Within PBE+D3(BJ), an ultrathin sheet of rhombohedral ordered InTe0.5Se0.5 (space group R3m) (3-layer-thick film) (remark: doubtful) is found to have an EA of 4.27 eV.

An ultrathin sheet of trigonal SnSSe (space group P3m1) (2-layer-thick film) was studied in rev-vdW-DF2, where its EA equals 5.36 eV.

Within r2SCAN, the (11-20) surface of ferroelectric LiNbO3 (space group R3c) (5.1 Å film) is found to have an EA of 2.58 eV. Experiment gives LiNbO3 (R3c) an electron affinity of 1.5 eV.

Within vdW-DF-cx, a β-NbNO(010) slab (5.0 Å slab) is found to have an EA of 2.15 eV.

a trigonal La2YLuO6(11-20) slab (space group P3m1) (5.6 Å slab) was studied in PBEsol, where its EA equals 1.39 eV.

a monoclinic YAl4N5(100) slab (space group C2/m) (8.7 Å slab) was studied in PBEsol, where its EA equals 4.81 eV.

an orthorhombic TiPtGe2(100) slab (space group Pmn21) (3.7 Å slab) was studied in PBEsol, where its EA equals 4.23 eV.

a zinc-blende ZnTe(110) slab (10.6 Å slab) was studied in HSE06, where its EA equals 3.09 eV. Experimentally, ZnTe (cubic, F-43m) has an electron affinity of 3.53 eV (298 K).

Within rVV10, an ultrathin sheet of hexagonal WS2 (space group P63/mmc) (5-layer-thick film) is found to have an EA of 4.23 eV. In the lab, WS2 (R3m) shows an electron affinity of 3.62 eV (film, 1 layer, inverse photoemission with UPS).

Within rSCAN, an ultrathin sheet of ordered Sn0.75Ge0.25S (remark: doubtful: it relaxed to a cell whose proportions differ from the given one's by over 8%) is found to have an EA of 3.31 eV.

Within WC, an ultrathin sheet of Pt3Te2Se4 is found to have an EA of 4.22 eV.

Within PBEsol, an orthorhombic KC(100) slab (space group Immm) (9.3 Å slab) is found to have an EA of 0.83 eV.

a pyrite-type RuS2(001) slab (5.6 Å slab) was studied in PBEsol, where its EA equals 4.24 eV.

a zircon-type ScPO4(110) slab (space group I41/amd) (4.7 Å slab) was studied in PBE, where its EA equals 3.80 eV.

a tetragonal ordered Sn0.5Si0.5O2(100) slab (space group P-421m) (6.8 Å slab) was studied in LAK, where its EA equals 5.18 eV.

A sheet of alpha-GeSe (space group Pnma) (1 layer) was studied in LDA, where its EA equals 3.70 eV. Measurements on GeSe (Pnma) find an electron affinity of 4.27 eV (ionisation energy less the band gap).

a monoclinic ScGaO3(100) slab (space group C2/m) (12.5 Å slab) was studied in LDA, where its EA equals 3.43 eV.

a wurtzite BP(10-10) slab (space group P63mc) (13.8 Å slab) was studied in PBE, where its EA equals 4.46 eV.

a cubic NiP2(001) slab (space group Pa-3) (5.4 Å slab) was studied in PBEsol, where its EA equals 4.80 eV.

a cubic Na2Te(110) slab (space group Fm-3m) (10.2 Å slab) was studied in PBE, where its EA equals 2.54 eV.

Within LDA, an ultrathin sheet of 3R-MoSSe (space group R3m) (2-layer-thick film) (remark: doubtful) is found to have an EA of 3.67 eV.

a double perovskite LiLa2RuO6(010) slab (11.6 Å slab) was studied in optB88-vdW (remark: not the ground state), where its EA equals 4.80 eV.

an orthorhombic ordered Sn0.5Ge0.5(100) slab (space group Pmm2) (11.0 Å thick hydrogen-passivated film) was studied in SCAN, where its EA equals 4.26 eV.

Within rSCAN, a trigonal Sc3C2F(11-20) slab (space group P-3m1) (9.9 Å slab) is found to have an EA of 2.76 eV.